DFT results

Formula & Symmetry & Case & Method & Remark & Result & experiment \\
\hline
aragonite-type SrCO3 & - & - & PBE+D3 & - & theoretical smallest direct gap 4.497 eV & - \\
hexagonal Nb3CN2 & No. 187 & O incorporated on the C sublattice (O_{C}), 1 in 4 & SevenNet-0 (machine-learned potential) & - & substitution energy -3.22 eV & - \\
zinc-blende SiGe & - & (110) slab, 7.8 Å film, hydrogen-capped & revTPSS & - & theoretical smallest direct gap 1.211 eV & - \\
monoclinic MgCdZnO3 & No. 8 & (010) slab, 10.0 Å film & r2SCAN+D3(BJ) & - & theoretical smallest direct gap 1.751 eV & - \\
Na3Bi & Fm-3m & Te substituting for Bi, 1 in 8 & PBE+D3(BJ) & doubtful: it includes the strain energy of another functional's geometry & substitution energy -0.72 eV & - \\
CuPt-ordered GaAlAs2 & - & (11-20) slab, 8.1 Å film & PBE & - & ionization energy 5.18 eV & - \\
Al4As3P & P-43m & neutral Al vacancy, 32-atom cell, from the pure elements & r2SCAN & - & defect formation energy 4.77 eV & - \\
epsilon-Au3In & - & - & PBE & - & lattice constant a 4.799 Å; lattice constant b 6.042 Å; lattice constant c 5.253 Å; density 15.39 g/cm³; mean distance to the nearest neighbour 2.962 Å; shortest distance between two atoms 2.958 Å & a = 4.746, b = 5.864, c = 5.168 Å (diffraction, on the paper's own axes) \\